Simulation summary

Formula & Space group & System & measured & Functional & Remark & Result \\
\hline
BaCuV2O7 & Pnma & - & - & r2SCAN+U & - & formation energy from the elements -2.4 eV atom⁻¹ \\
monoclinic Li2MnO3 & - & - & volume 8.24 Å³/atom (diffraction) & r2SCAN+rVV10 & - & average volume per atom 8 Å3/atom \\
Ga4SnSb2Se & #121 & - & - & HSE06+D3 & - & average volume per atom 27 Å3/atom \\
CaMg3GeN4 & Cm & (11-2) surface & - & r²SCAN & may be polar & surface energy 1.5 J/m2 \\
MnPdO4 & #14 & - & - & r²SCAN & - & Λ at κ_cum/κL = 0.5 (r2SCAN phonon BTE, 300 K) 64.1 nm; relative weight of four-phonon processes in the scattering of heat-conducting phonons at 300 K (r2SCAN Boltzmann transport) 4.8 % \\
gamma-iron oxyhydroxide(100) surface & #36 & - & FeO(OH) (lepidocrocite (γ), Cmcm): mean surface energy 0.62 J/m² (surface enthalpy, unhydrated surface) & r2SCAN+U & - & surface energy 1.4 J/m2 \\
LuBiO3 & #161 & - & - & HSE & - & calculated lowest direct bandgap 4.64 eV; calculated fundamental gap including spin–orbit effects 4.08 eV; mass per unit volume 9.11 g/cm3; decomposition energy (negative if stable) 45 meV/atom \\
kagome-staircase manganese orthovanadate & - & - & - & r2SCAN+U with the gap of HSE06, with independent particles & - & k_film(248 nm) 0.93; film n at 248 nm 2.60 \\
Ti2SnO6 & #136 & - & - & r²SCAN & - & mass per unit volume 5.22 g/cm3; decomposition energy (negative if stable) 39 meV/atom; cohesive energy (E_coh) 6.08 eV atom⁻¹ \\
CuAlSeS(20-1) surface & #9 & - & - & r²SCAN & - & surface energy 0.6 J/m2 \\
Nb4ZnSi(211) surface & #124 & - & - & r²SCAN & - & surface energy 2.4 J/m2 \\
SrFeTeO6 & #5 & temperature: 300 & - & Boltzmann equation in the hybrid HSE06 & - & average phonon linewidth-to-frequency ratio at 300 K from the Boltzmann transport equation with HSE06 1.49 %; κC/(κP + κC) at 300 K (phonon BTE, HSE06) 3.09 % \\